First-principles data

SevenNet-0 (machine-learned potential) predicts that monoclinic GaInB2N4 in Cm, no. 8 has an atomic volume of 9 Å3/atom.
PBE+U predicts that monoclinic Pb2CdV2O8 in P21/m, no. 11 has an atomic volume of 17 Å3/atom.
rev-vdW-DF2 predicts that tetragonal selenium diiodide in P42/mnm, no. 136 has an atomic volume of 41 Å3/atom.
PBE predicts that Cd2TiGeO6 in R3 (+2% biaxial strain in the (0001) plane) has an atomic volume of 12 Å3/atom.
optB88-vdW predicts that TiSiO4 in F-43m has an atomic volume of 21 Å3/atom.
PET-OMAD-S (machine-learned potential) predicts that orthorhombic TiHf2Si6 in C222, no. 21 has an atomic volume of 15 Å3/atom.
PBE predicts that tetragonal Ti5C2N3 in I4/mmm, no. 139 ((110) plane strained biaxially by -1%) has an atomic volume of 10 Å3/atom.
PBE gives monoclinic Pt3Al4 in C2/m, no. 12 (remark: doubtful: it relaxed to a cell whose proportions differ from the given one's by over 8%) an atomic volume of 18 Å3/atom.
PET-MAD-S 1.6 (machine-learned potential) predicts that monoclinic Cd5Zn3S4Se4 in Cm, no. 8 has an atomic volume of 25 Å3/atom.
PBEsol gives monoclinic PbCdTe2 in Cm, no. 8 an atomic volume of 30 Å3/atom.
PET-OMat-S (machine-learned potential) gives In7GaAs6Sb2 in Pm (+0.8% biaxial strain in the (100) plane) an atomic volume of 31 Å3/atom.
Measurements on Au (P63/mmc) find a volume of 17.77 Å³/atom (diffraction). LDA gives hcp gold an atomic volume of 17 Å3/atom.
r2SCAN gives orthorhombic NaCdSb in Pnma, no. 62 ((100) plane strained biaxially by -2.4%) an atomic volume of 26 Å3/atom.
Measurements on BiTe (Fm-3m) find a volume of 33.85 Å³/atom (diffraction). revTPSS gives cubic bismuth monotelluride in Fm-3m, no. 225 an atomic volume of 33 Å3/atom.
PBE gives tetragonal Lu6V6Cu16Al in I4/mmm, no. 139 an atomic volume of 16 Å3/atom.
r2SCAN gives orthorhombic Nb4CN3 in Cmmm, no. 65 an atomic volume of 11 Å3/atom.
LDA gives rhombohedral GeCr2SiSe6 in R3, no. 146 an atomic volume of 21 Å3/atom.
rev-vdW-DF2 predicts that trigonal PbGe2SnTe5 in P3m1, no. 156 has an atomic volume of 30 Å3/atom.
SevenNet-l3i5 (machine-learned potential) predicts that monoclinic Ba2LaNbSe6 in C2/m, no. 12 has an atomic volume of 31 Å3/atom.
PBE gives MoSBr in F-43m an atomic volume of 21 Å3/atom.
PBE predicts that trigonal Sn2GeSe3 in P-3m1, no. 164 ((10-10) plane strained biaxially by +3%) has an atomic volume of 27 Å3/atom.
PBE gives Li6ZnCl8 in Fm-3m an atomic volume of 18 Å3/atom.
As measured, KZnF3 (Pm-3m) has a volume of 13.29 Å³/atom (diffraction). r2SCAN predicts that cubic perovskite KZnF3 in Pm-3m has an atomic volume of 13 Å3/atom.
In the lab, BiOCl (P4/nmm) shows a volume of 18.59 Å³/atom (diffraction). revPBE+D3(BJ) gives tetragonal bismuth oxychloride in P4/nmm, no. 129 an atomic volume of 19 Å3/atom.
MACE-MPA-0 (machine-learned potential) gives SnSi2 in C2/m an atomic volume of 25 Å3/atom.
PET-OMat-S (machine-learned potential) predicts that Zn2Sb in P4/nmm has an atomic volume of 20 Å3/atom.
LDA predicts that rhombohedral BaAl2ZrO6 in R32, no. 155 has an atomic volume of 10 Å3/atom.
In experiments on NaVS2 (R3m), the volume is 16.98 Å³/atom (diffraction). r2SCAN predicts that trigonal NaVS2 in P-3m1, no. 164 has an atomic volume of 18 Å3/atom.
PBEsol predicts that trigonal LiAg2H6 in P321, no. 150 has an atomic volume of 9 Å3/atom.
PBE gives orthorhombic Zr3NbTi4Si8 in Pmm2, no. 25 ((010) plane strained biaxially by +0.8%) an atomic volume of 16 Å3/atom.
rigid-ion Morse (force field) gives MgZn2O3 in P63mc an atomic volume of 12 Å3/atom.
PET-MAD-S 1.6 (machine-learned potential) predicts that monoclinic AgInCuSn in Pm, no. 6 (external pressure of 3 GPa) has an atomic volume of 19 Å3/atom.